[PBE+D3(BJ)] WMoS4 [P-6m2, #187], at 4 GPa: static relative permittivity = 13.2
[hybrid DFT (HSE06)] Mg4Se3S [Pm-3m, #221]: calculated VBM–CBM gap = 2.76 eV
[DFT (LDA)] AgCuAl [P3m1], at 3 GPa: N(E) within ~0.2 eV of EF = 0.292 states/eV per atom, average Fermi velocity = 9.259 10⁵ m/s
[PET-MAD-S 1.6 (machine-learned potential)] LaCuPCl [R3m, #160]: enthalpy of formation = -1.07 eV/atom
[DFT (r2SCAN)] In2CH2 [I-4m2], on the lattice of Y2CH2: mean nearest-neighbour distance = 2.245 angstrom, mean distance d_avg of the 5 nearest atoms from the In site = 2.260 angstrom
[DFT (LDA)] SnSi4C5 [R3m, #160], +3% uniaxial strain along [11-20], other dimensions held: electron effective mass m* = 0.36 m_e
[DFT-PBE] Pd4GePb [P-6m2]: calculated VBM–CBM gap = 0.00 eV
[DFT (LDA)] PtCu3As2 [P-4m2, #115]: N(E) within ~0.2 eV of EF = 0.377 states/eV per atom
[PBE+D3(BJ)] GeF2 [Pnma, #62], +1.5% biaxial strain in the (010) plane: volume = 16.8 Å3/atom; vs lab value: unstrained GeF2 (P212121): volume 16.73 Å³/atom (diffraction)
[rSCAN] ScTaO4 [P-4m2, #115]: calculated VBM–CBM gap = 3.01 eV
[DFT-PBE] MgCuSbBr [P4/mmm, #123]: volume = 23.4 Å3/atom
[DFT (r2SCAN)] Cd3ZnCrO6 [Cc, #9]: maximum local spin moment = 2.110 μB
[PBE+D3] TeI, ultrathin sheet: conduction band minimum below the vacuum level = 4.32 eV
[rigid-ion Morse (force field)] SnSi2O6 [C222, #21]: volume = 16.8 Å3/atom
[DFT-PBEsol] KLi4NbO5 [P-1, #2], +1.5% biaxial strain in the (001) plane: longest Li bond length in the first coordination shell = 2.172 angstrom, out-of-plane strain ε⊥ for the (001) orientation = -0.869 %
[DFT-PBE] InGaSeTe [Ima2, #46], +0.75% biaxial strain in the (001) plane: unit cell dimension a = 6.640 angstrom, lattice parameter b = 8.505 angstrom, lattice constant c = 8.346 angstrom, crystal density = 5.512 g/cm^3, mean nearest-neighbour distance = 2.736 angstrom, shortest Te–neighbor distance in the first coordination shell = 2.682 angstrom
[PET-OMat-S (machine-learned potential)] In5Sb3As2 [I-4m2, #119]: K0 = 42 GPa
[DFT (LDA)] NbW2MoSe8 [Imm2], at 3 GPa (remark: doubtful): N(E) within ~0.4 eV of EF = 0.269 states/eV per atom
[PBE+D3(BJ)] Mo4S5Se3 [Cm, #8]: harmonic average of the effective mass of holes over crystal directions = 0.787 m_e
[DFT-PBEsol] Ge3Si [P63mc, #186]: unit cell dimension a = 3.966 angstrom, lattice constant c = 13.00 angstrom, crystal density = 4.613 g/cm^3, mean nearest-neighbour distance = 2.414 angstrom, shortest Si–neighbor distance in the first coordination shell = 2.398 angstrom, longest Si bond length in the first coordination shell = 2.419 angstrom
[rev-vdW-DF2] HfZr2VS8 [P3m1, #156]: crystal density = 4.411 g/cm^3, mean nearest-neighbour distance = 2.515 angstrom, unit cell dimension a = 3.562 angstrom, lattice constant c = 22.90 angstrom, mean distance d_avg of the 6 nearest atoms from the V site = 2.433 angstrom
[DFT (r2SCAN)] Hf3NbO8 [P-4m2, #115]: volume = 10.8 Å3/atom
[DFT-PBEsol] PdSeO3, ultrathin sheet, -1.5% biaxial strain in its plane: mean nearest-neighbour distance = 1.788 angstrom, geometric thickness (center to center of the outermost atoms) = 4.019 angstrom, shortest Pd–neighbor distance in the first coordination shell = 2.005 angstrom, longest Pd bond length in the first coordination shell = 2.018 angstrom
[rev-vdW-DF2] PtPb4 [Ccce, #68]: N(E) within ~0.2 eV of EF = 0.452 states/eV per atom
[DFT-PBEsol] SbVSe4, ultrathin sheet: unit cell dimension a = 3.524 angstrom, lattice parameter b = 6.636 angstrom, mean nearest-neighbour distance = 2.516 angstrom, geometric thickness (center to center of the outermost atoms) = 3.084 angstrom, shortest Sb–neighbor distance in the first coordination shell = 2.722 angstrom, longest Sb bond length in the first coordination shell = 2.734 angstrom
[DFT-PBEsol] half-Heusler ZrPdSn, -0.75% biaxial strain in the (111) plane: volume = 20.7 Å3/atom; vs lab value: unstrained ZrPdSn (F-43m): volume 21.05 Å³/atom (diffraction)
[DFT-PBEsol] Sr2CdReO6 [Fm-3m, #225]: maximum local spin moment = 0.674 μB
[DFT-PBEsol] Nb3Cr2N5 [C2/m, #12] (remark: doubtful: it includes the strain energy of another functional's geometry): enthalpy of formation = -1.00 eV/atom
[DFT-PBE] B1 ScN, +3% uniaxial strain along [001]: volume = 11.6 Å3/atom; vs lab value: unstrained ScN (Fm-3m): volume 11.46 Å³/atom (diffraction)
[DFT (LDA)] SrPbTi2O6 [P4/mmm, #123]: volume = 11.6 Å3/atom
[DFT-PBEsol] Sc5RuN6 [P-3m1]: enthalpy of formation = -1.71 eV/atom
[rev-vdW-DF2] h-BN [P63/mmc, #194], +2% uniaxial strain along [11-20], other dimensions held: mean nearest-neighbour distance = 1.456 angstrom, shortest B–neighbor distance in the first coordination shell = 1.456 angstrom, longest B bond length in the first coordination shell = 1.470 angstrom